| crystal | symmetry | theory | remark | result | experimental value |
|---|---|---|---|---|---|
| Ba3Dy4O9 (barium dysprosium oxide) | R32, #155 | r²SCAN0 | 4f levels left out | computed least direct gap 5.75 eV | - |
| Ba3Mn2O8 (barium manganese oxide) | R-3m, #166 | hybrid DFT (HSE06) | - | computed least direct gap 3.68 eV | - |
| Li2CdI4 (lithium cadmium iodide) | I-42m, #121 | hybrid DFT (HSE06) | - | computed least direct gap 3.95 eV; computed band gap with spin-orbit coupling 3.60 eV | - |
| α-ScO(OH) | - | hybrid DFT (HSE06) | - | computed least direct gap 6.59 eV | - |
| BiNbO4 (bismuth niobium oxide) | P-1, #2 | hybrid DFT (HSE06) | - | computed least direct gap 3.85 eV | optical gap 3.36 eV (at an unstated temperature, by diffuse reflectance, on a polycrystal) |
| Ca3Te2S | C2/c, #15 | hybrid DFT (HSE06) | - | computed least direct gap 3.04 eV | - |
| BiScO4 (bismuth scandium oxide) | P2/c, #13 | hybrid DFT (HSE06) | - | computed least direct gap 2.61 eV; computed band gap with spin-orbit coupling 2.63 eV | - |
| Ca2BiH | P4/nmm | hybrid DFT (HSE06) | - | computed least direct gap 1.77 eV; density 5.05 g/cm³; energy above competing phases -11 meV/atom | - |